crystal  symmetry  method  density of states within about 0.2 eV of the Fermi level [states/eV per atom]  spin polarisation near the Fermi level [%]  largest spin moment on one atom [μB]  experiment
L12 Ni3Fe  Pm-3m  SCAN  0.582  -56.63  3.200  ordered moment 2.97 μB (for Fe, neutron diffraction)